crystal; space group; case; functional; remark; result; experimental value
C13H6Cl2N3O2; P21/c; -4.5% biaxial strain in the (001) plane; N12-SX; -; calculated minimum direct energy gap 1.242 eV; -
ZnIn2Se4; P-42m; -; HSE06 hybrid DFT; -; "calculated minimum direct energy gap 1.846 eV; mh* (harmonic average over directions) 0.356 mₑ; G_VRH 20.92 GPa; E_Hill 52.88 GPa; c11 54.96 GPa; c12 30.38 GPa"; ZnIn2Se4 (alloy, I-42m): smallest direct gap = 1.82 eV
TlAuS2; Cmcm, No. 63; in the KAuS2 lattice; HSE06 hybrid DFT; -; calculated minimum direct energy gap 1.833 eV; -
CaK2Se2; P-3m1, No. 164; +1.6% equibiaxial strain in (10-10); DFT (PBEsol); -; calculated minimum direct energy gap 2.124 eV; -
beta-Zn2V2O7; C2/m, No. 12; -; HSE06 hybrid DFT; -; calculated minimum direct energy gap 3.687 eV; -
SrB2PtO6; R-3, No. 148; -3.6% (0001) biaxial strain, out-of-plane dimension fixed; TASK; -; calculated minimum direct energy gap 3.424 eV; -
Sn4GeTe5; I4/mmm; +3% uniaxial strain along [001], other dimensions held; r2SCAN meta-GGA; -; calculated minimum direct energy gap 0.208 eV; -
LaAg5Se4; C2/m, No. 12; +1.6% equibiaxial strain in (100); HSE06 hybrid DFT; -; calculated minimum direct energy gap 0.660 eV; -
RbTe; Pbam, No. 55; +1.6% strain applied along the [100] axis; r2SCAN meta-GGA; -; calculated minimum direct energy gap 1.209 eV; -
AsTaO4; Cmc21; -; HSE06 hybrid DFT; -; calculated minimum direct energy gap 4.287 eV; -
C10H4N2S2; P21/c; -; HSE06+D3(BJ); -; "calculated minimum direct energy gap 2.695 eV; mh* (harmonic average over directions) 2.706 mₑ"; -
HfNAt; Pmmn, No. 59; -; DFT (PBEsol); -; calculated minimum direct energy gap 0.990 eV; -
Sc2Si4O11; P-1; -1.6% uniaxial strain along [100]; HSE06+D3(BJ); -; calculated minimum direct energy gap 5.957 eV; -
C10H10Cl4N2Zn; P21/c, No. 14; -; r2SCAN+D3(BJ); -; calculated minimum direct energy gap 2.454 eV; -
HfSiO4; Cmmm, No. 65; -; vdW-DF3-opt2; -; calculated minimum direct energy gap 1.961 eV; -
Ba2TiSnO6; P4/mmm; -; DFT (PBEsol); -; calculated minimum direct energy gap 2.090 eV; -
CsRbK2Pt2Te4; C2, No. 5; -; DD-r2SCANH+SOC; -; calculated minimum direct energy gap 2.373 eV; -
Li8SnGeO8; Amm2, No. 38; under +4.5% shear between [010] and [001]; HSE06 hybrid DFT; -; "calculated minimum direct energy gap 5.040 eV; median ħω of optical transitions 11.61 eV"; -
ScPbIO6; P312; -; B3LYP; -; calculated minimum direct energy gap 3.640 eV; -
BaMnCO3F2; P63/m, No. 176; ferromagnetic (0001) planes stacked antiferromagnetically; PBE0-1/3; -; "calculated minimum direct energy gap 7.630 eV; maximum local spin moment 4.380 μ_B"; -
MgPb3S4; R-3m, No. 166; -; HSE06 hybrid DFT; -; calculated minimum direct energy gap 1.202 eV; -
AlAsO4; C2221, No. 20; -; DFT-LDA; -; calculated minimum direct energy gap 3.989 eV; -
Li3BiO4; I-43m, No. 217; -; r2SCAN+rVV10; doubtful: the cell isn't fully relaxed; calculated minimum direct energy gap 1.726 eV; -
CsUO3Br; P21/m, No. 11; +3% strain applied along the [010] axis; DFT (PBEsol); -; calculated minimum direct energy gap 1.786 eV; -